crystal  space group  system  theory  remark  calculated band-gap energy [eV]  experiment
zircon-type LuPO$_{4}$  I4$_{1}$/amd, No. 141  (110) facet, 9.6 Å thick film  r2SCAN  -  5.32  bulk LuPO4 (I41/amd): band gap = 8.27 eV (approximate value)
tetragonal C3 Sc1 Zr2  I4/mmm, No. 139  -  rev-vdW-DF2  -  0.00  -
monoclinic As2 Ba1 Ga2  P2$_{1}$/c, No. 14  (010) facet, 15.2 Å thick film  PBE  -  0.54  -
hexagonal Ge3 N8 Sn3  P$\bar{6}$, No. 174  -  PBE  -  0.79  -
Pb2SnSe2Te  I4/mmm  (110) surface, 9.2 Å film  LDA  -  0.20  -
orthorhombic Ga2 S1 Se2 Te1 Tl2  Fmm2, No. 42  -  GW (G₀W₀@PBEsol)  -  0.80  -
m-HfO$_{2}$  -  (001) facet, 5.2 Å thick film  HSE06@PBE  -  6.10  bulk HfO2 (monoclinic, P21/c): band gap = 5.8 eV
orthorhombic C4 Co1 Sc3  Immm, No. 71  (100) facet, 5.1 Å thick film  r2SCAN  -  0.00  bulk C4 Co1 Sc3 (Immm): band gap = 0 eV (a metal, no gap)
P1 Sn1  -  (100)-oriented slab, film thickness ~12 Å  PBEsol  -  0.00  -
wurtzite SiGe  P63mc  (11-20) surface, 3.9 Å film, hydrogen-capped  LDA  -  3.14  Si0.5Ge0.5 (alloy, amorphous): optical gap = 1.43 eV (film, hydrogenated a-Si,Ge:H, about 50 at.% Ge, magnetron sputtered, Tauc plot)
monoclinic Ge1 P1  C2/m, No. 12  2D sheet, 1-layer slab  HSE06@PBE  -  2.33  bulk Ge1 P1 (C2/m): band gap = 0.9 eV
tetragonal Hf1 O8 Si2 Zr1  I$\bar{4}$m2, No. 119  -  PBE  -  4.70  -
rhombohedral C2 Si1 Zr1  R3m, No. 160  -  HSE06@PBE  -  1.83  -
orthorhombic S4 Sn1 Ti1  Imma, No. 74  (110) facet, 10.2 Å thick film  r2SCAN  -  1.09  -
C54 TiGe2  Fddd  -  WC  -  0.00  band gap = 0 eV (metallic, no gap)
cubic Al4 As1 P3  P$\bar{4}$3m, No. 215  -  r2SCAN  -  1.64  -
rhombohedral Bi2 Mg1 O6 Ti1  R$\bar{3}$, No. 148  -  PBE+rVV10L  -  2.46  -
β-NaFeO2-type ZnGeN$_{2}$  -  (100) facet, 8.2 Å thick film  PBE  -  1.27  bulk ZnGeN2 (Pna21): band gap = 3.3 eV (approximate value)
trigonal As1 In3 P1 Sb1  P3m1, No. 156  -  HSE03  -  0.00  -
rhombohedral Hg1 Mg2 Te5 Zn2  R3m, No. 160  (11$\bar{2}$0) facet, 6.8 Å thick film  PBE  -  1.54  -
Al1 In1 N2  -  (11$\bar{2}$0)-oriented slab, ~8 Å thick, indexed on the ordered crystal's axes  HSE06  -  2.14  -
monoclinic Ge5 S1 Te4  Cm, No. 8  (010) facet, 6.1 Å thick film  r2SCAN  -  0.58  -
monoclinic Al1 As2 In4 P3  Cm, No. 8  -  HSE06@PBE  -  1.31  -
4H-Ge  P63/mmc  (0001) surface, 13.1 Å film, hydrogen-capped  PBEsol+D3(BJ)+SOC  doubtful: the gap is so narrow that the bands may be crossed or inverted  0.08  -